{"formula": "α-PbO", "observed": "a = 3.978, c = 5.026 Å (300 K, diffraction), density = 9.43 g/cm³ (tetragonal, after shock compression)", "xc": "rev-vdW-DF2", "a [Å]": 4.033, "lattice constant c [Å]": 5.038, "ρ [g cm⁻³]": 9.048, "average distance from each atom to its closest neighbor [Å]": 2.341, "average layer-to-layer distance [Å]": 5.038}